DFT results

Compound  Space group  System  observed  Theory  Remark  Result
platinum sulfide (PtS2)  P-3m1, No. 164  -  band gap = 0.7 eV (powder, quoted from Hulliger)  HSE  -  calculated widest band gap in the vicinity of the Fermi level 0.549 eV; calculated electronic gap between occupied and empty levels 0.549 eV
WMo3S6Se2  Cm, No. 8  neutral Va_S (site 5 of 6), 24-atom cell  -  PBE0  -  calculated widest band gap in the vicinity of the Fermi level 1.369 eV; calculated electronic gap between occupied and empty levels 1.369 eV
magnesium zinc oxide (MgZn5O6)  P3m1, No. 156  Cl_O (site 3 of 6), 1 in 18  -  r²SCAN  -  calculated widest band gap in the vicinity of the Fermi level 1.258 eV; calculated electronic gap between occupied and empty levels 0.000 eV
CuGaSSe  Cc, No. 9  under +0.75% of biaxial strain in the (001) plane ({001} on the underlying tetragonal axes)  unstrained CuGaSSe (I-42d): optical gap = 1.92 eV (absorption)  HSE03  -  calculated widest band gap in the vicinity of the Fermi level 1.309 eV; calculated electronic gap between occupied and empty levels 1.309 eV
indium gallium aluminum nitride (InGaAl2N4)  P-42m, No. 111  neutral In_Al, 32-atom cell  -  HSE06@PBE  -  calculated widest band gap in the vicinity of the Fermi level 2.705 eV; calculated electronic gap between occupied and empty levels 2.705 eV
indium gallium phosphide (InGaP2)  R3m, No. 160  -  InGaP2 (phase not stated): band gap = 1.8 eV  GGA-PBEsol  -  calculated widest band gap in the vicinity of the Fermi level 0.744 eV; calculated electronic gap between occupied and empty levels 0.744 eV
Pb2MgSeTe2  P3m1  -  -  HSE  -  calculated widest band gap in the vicinity of the Fermi level 0.782 eV; calculated electronic gap between occupied and empty levels 0.782 eV
rhombohedral Ca3SiO5  -  N_O (site 6 of 9), 1 in 15  -  GGA-PBEsol  -  calculated widest band gap in the vicinity of the Fermi level 3.436 eV; calculated electronic gap between occupied and empty levels 0.000 eV
marcasite-type RuTe2  Pnnm  -  RuTe2 (Pa-3): band gap = 0.39 eV (single crystal, optical absorption)  WC  -  calculated widest band gap in the vicinity of the Fermi level 0.304 eV; calculated electronic gap between occupied and empty levels 0.304 eV
corundum-type Ga2O3  -  Si_Ga, 1 in 16  undoped Ga2O3 (α, corundum, R-3c): band gap = 5.1 eV  GGA-PBEsol  -  calculated widest band gap in the vicinity of the Fermi level 2.525 eV; calculated electronic gap between occupied and empty levels 0.000 eV
sodium tantalum niobium oxide (Na2TaNbO6)  R3, No. 146  N_O (site 1 of 2), 1 in 18  -  GGA-PBEsol  -  calculated widest band gap in the vicinity of the Fermi level 1.558 eV; calculated electronic gap between occupied and empty levels 0.000 eV
HfSnO4  P-3m1  N substituting for O (next to 3 Sn), 1 in 16  -  PBE0@PBE  doubtful  calculated widest band gap in the vicinity of the Fermi level 3.059 eV
GeSb2SeTe3  -  I_Se in a sheet, 1 in 4  -  GGA-PBEsol  -  calculated widest band gap in the vicinity of the Fermi level 0.661 eV; calculated electronic gap between occupied and empty levels 0.000 eV
yttrium niobium oxide (YNbO4)  P21, No. 4  neutral Va_Nb, 24-atom cell  undoped YNbO4 (monoclinic fergusonite, C2/c): band gap = 4.55 eV (powder, UV-vis diffuse reflectance)  GGA-PBE  -  calculated widest band gap in the vicinity of the Fermi level 2.027 eV; calculated electronic gap between occupied and empty levels 0.460 eV
SnSi5C6  R3, No. 146  In_Si (site 1 of 3), 10% In  -  LAK  -  calculated widest band gap in the vicinity of the Fermi level 2.639 eV; calculated electronic gap between occupied and empty levels 0.000 eV
lithium tantalum niobium oxide (Li2TaNbO6)  R3, No. 146  -  -  WC  -  calculated widest band gap in the vicinity of the Fermi level 3.523 eV; calculated electronic gap between occupied and empty levels 3.523 eV
TiO2-II  Pbcn, No. 60  Nb_Ti, 25% Nb  TiO2 (Pbcn): band gap = 3.18 eV (powder, nanostructure, valence-loss EELS and UV-VIS diffuse reflectance)  GGA-PBE  -  calculated widest band gap in the vicinity of the Fermi level 2.487 eV; calculated electronic gap between occupied and empty levels 0.000 eV
tungsten oxide (WO3)  Pm-3m, No. 221  neutral W_i, 32-atom cell  undoped WO3 (phase not stated): band gap = 2.7 eV (indirect, approximate)  GGA-PBE  doubtful: the moment doesn't fit the electron count, so bands are partly filled on this k-mesh  calculated widest band gap in the vicinity of the Fermi level 0.942 eV; calculated electronic gap between occupied and empty levels 0.000 eV
BiSbSeTe2  -  sheet  -  r2SCAN+D3(BJ)  -  calculated widest band gap in the vicinity of the Fermi level 0.928 eV; calculated electronic gap between occupied and empty levels 0.928 eV
SnGeSSe  Pm, No. 6  -  -  HSE  -  calculated widest band gap in the vicinity of the Fermi level 1.140 eV; calculated electronic gap between occupied and empty levels 1.140 eV
InGa2Al2Sb5  R3m  -  -  r²SCAN  -  calculated widest band gap in the vicinity of the Fermi level 0.473 eV; calculated electronic gap between occupied and empty levels 0.473 eV
GeSi5N8  Pm, No. 6  neutral Ge_Si (site 2 of 5), 28-atom cell  -  PW91  -  calculated widest band gap in the vicinity of the Fermi level 4.005 eV; calculated electronic gap between occupied and empty levels 4.005 eV
B11SiAs2  C2/m, No. 12  close pair  -  r²SCAN  doubtful: the cell, or its vacuum, may be too small for this result  calculated widest band gap in the vicinity of the Fermi level 0.601 eV; calculated electronic gap between occupied and empty levels 0.601 eV
scandium aluminum nitride (ScAl3N4)  P3m1, No. 156  Si_Al (site 1 of 3), 1 in 12  -  HSE03  -  calculated widest band gap in the vicinity of the Fermi level 3.710 eV; calculated electronic gap between occupied and empty levels 0.000 eV; maximum site-projected spin moment 0.139 μ_B
yttrium scandium indium nitride (Y2Sc2InN5)  R3m, No. 160  -  -  HSEsol  -  calculated widest band gap in the vicinity of the Fermi level 1.483 eV; calculated electronic gap between occupied and empty levels 1.483 eV
indium gallium phosphide (InGa2P3)  P3m1, No. 156  Pb_Ga (site 1 of 2), 1 in 8  -  r²SCAN  -  calculated widest band gap in the vicinity of the Fermi level 0.495 eV; calculated electronic gap between occupied and empty levels 0.000 eV
gallium aluminum arsenide (Ga2Al3As5)  Cm, No. 8  In_Ga (site 2 of 2), 1 in 6  -  HSE06@PBE  -  calculated widest band gap in the vicinity of the Fermi level 1.740 eV; calculated electronic gap between occupied and empty levels 1.740 eV
Na3OCl  Pm-3m, No. 221  neutral Va_O, 40-atom cell  -  r²SCAN  -  calculated widest band gap in the vicinity of the Fermi level 1.486 eV; calculated electronic gap between occupied and empty levels 1.486 eV
CdHgSSe  R3m, No. 160  Zn_Cd, 1 in 7  -  HSE06+D3(BJ)  -  calculated widest band gap in the vicinity of the Fermi level 0.956 eV; calculated electronic gap between occupied and empty levels 0.956 eV
Cd3Hg3S2Se4  P3m1, No. 156  -  -  PBE0  -  calculated widest band gap in the vicinity of the Fermi level 1.146 eV; calculated electronic gap between occupied and empty levels 1.146 eV
Nb-Co-Sn compound NbCoSn  I-4m2, No. 119  Fe_Co, under -1.5% of biaxial strain in the (001) plane, 1 in 8  -  GGA-PBEsol  doubtful  calculated widest band gap in the vicinity of the Fermi level 0.723 eV
magnesium cadmium selenide (MgCd2Se3)  P3m1, No. 156  -  -  GGA-PBE  -  calculated widest band gap in the vicinity of the Fermi level 0.952 eV; calculated electronic gap between occupied and empty levels 0.952 eV